Crystal & Symmetry & Functional & Remark & Formation energy per atom [eV per atom] & expt. \\
\hline
MgY$_{3}$O & Pm$\bar{3}$m, cubic & HSE & - & -1.25 & - \\
AgPtAs & F-43m & GGA-PBEsol & - & 0.05 & - \\
Na2CdGeTe2Se2 & C2 & r²SCAN & - & -0.69 & - \\
CrMn2Pd & Fm-3m & DFT-LDA & doubtful & 0.28 & - \\
Ta$_{5}$Pb & Cmmm, orthorhombic & OFR2 & - & 0.14 & - \\
Ti$_{2}$PdSi$_{2}$ & Immm, orthorhombic & GGA-PBEsol & - & -0.82 & - \\
K$_{2}$SnCl$_{2}$I$_{4}$ & C2/m, monoclinic & GGA-PBEsol & - & -1.19 & - \\
RbGaH & R-3m & MACE-MPA-0 (machine-learned potential) & doubtful: it relaxed to a cell whose proportions differ from the given one's by over 8% & -0.20 & - \\
Ag$_{2}$PdS$_{2}$ & Cmc2$_{1}$, orthorhombic & r²SCAN+rVV10 & - & -0.26 & - \\
Ta3N5 & Cmcm & r²SCAN+SOC & - & -1.27 & formation enthalpy -849.8 kJ/mol (powder, high-temperature oxide melt drop solution calorimetry) \\
Ca$_{2}$Br$_{3}$F & Pn$\bar{3}$m, cubic & GGA-PBEsol & - & -2.36 & - \\
Sr2PbS3 & P-3m1 & HSE & doubtful: it includes the strain energy of another functional's geometry & -1.74 & - \\
Fr$_{2}$CsAgF$_{6}$ & Fm$\bar{3}$m, cubic & LAK & doubtful: it includes the strain energy of another functional's geometry & -2.33 & - \\
Na$_{3}$H$_{2}$F & Immm, orthorhombic & HSE & - & -1.08 & - \\
Sc$_{3}$PdGa$_{3}$Ge$_{2}$ & P$\bar{6}$2m, hexagonal & SevenNet-0 (machine-learned potential) & - & -0.77 & - \\
SnPtS$_{2}$Se$_{2}$ & P$\bar{6}$m2, hexagonal & HSE & doubtful: it includes the strain energy of another functional's geometry & -0.04 & - \\
Ti$_{2}$SiC & R3m, rhombohedral & GGA-PBEsol & - & -0.86 & - \\
LaNiZnAl & R3m, rhombohedral & r²SCAN & - & -0.44 & - \\
Sc$_{6}$As$_{3}$Te$_{2}$Se & C2/m, monoclinic & r²SCAN & - & -1.60 & - \\
CuAl$_{4}$Si & I4$_{1}$/amd, tetragonal & SevenNet-0 (machine-learned potential) & - & -0.09 & - \\
ordered Ti$_{0.5}$Zr$_{0.5}$Cu & P4mm, tetragonal & r²SCAN & - & -0.12 & - \\
Lu$_{2}$YBiO$_{6}$ & R3, rhombohedral & MACE-MPA-0+D3(BJ) (machine-learned potential) & - & -3.25 & - \\
MgAg6Al & P4/mmm & PET-MAD-S 1.6 (machine-learned potential) & - & -0.07 & - \\
Mg$_{2}$LaHgP$_{3}$ & P6$_{3}$/mmc, hexagonal & WC & doubtful: it includes the strain energy of another functional's geometry & -0.73 & - \\